Simulation summary

| crystal | symmetry | system | theory | remark | theoretical band gap [eV] | expt. |
|---|---|---|---|---|---|---|
| AuBaScTe3 | Cmcm | (001)-plane biaxial strain: -1.6% | revPBE0 | - | 1.54 | - |
| Al7As2PSb4 | R3m | 2 GPa | DFT-HSE06 | - | 1.12 | - |
| AlB2Mn2 MAB phase | - | under uniaxial strain of +2% in the [001] direction | DFT-HSE06 | - | 0.00 | unstrained AlB2Mn2 (Cmmm): band gap 0 eV (metallic, no gap) |
| Be2Hg2Se3Te | Cm | - | DFT-HSE06 | - | 0.20 | - |
| Ti2Co | I4/mmm | +2.4% uniaxial strain along [110], other dimensions held | DFT (LDA) | - | 0.00 | unstrained Ti2Co (Fd-3m): band gap 0 eV (a metal, no gap) |
| C16H30Si2 | P-1 | 1 GPa | rVV10 | - | 3.48 | - |
| HfNbO6Pb2 | P4/mmm | P4/mmm configuration, 67% heteroatomic pairs | DFT-HSE06 | - | 0.00 | - |
| Ti2MoC2 | P-6m2 | - | DFT-r2SCAN | - | 0.00 | - |
| Cu2Ni2Zn | R-3m | - | optB88-vdW | - | 0.00 | - |
| Br4Ti2Zn | C2/m | - | DFT (LDA) | doubtful: the gap is so narrow that the bands may be crossed or inverted | 0.14 | - |
| BrCl3W | C2/m | 0.5 GPa | HSE06+D3 | doubtful | 1.18 | - |
| C8H6N2O2Te4 | P-1 | at 8 GPa | DFT (LDA) | - | 0.00 | - |
| LaMoN3 | Ama2 | - | rSCAN | - | 1.15 | - |
| Mo3Co2NiSi3 | P3m1 | -1% uniaxial strain along [1-100] | HISS | - | 0.00 | - |
| Cu2GeSe3 | Cmc2_1 | - | DFT-HSE06 | - | 0.93 | Cu2GeSe3 (Imm2): band gap 0.8 eV |
| Ga5MgPt4 | Cm | under uniaxial strain of +2% in the [001] direction | DFT (LDA) | - | 0.00 | - |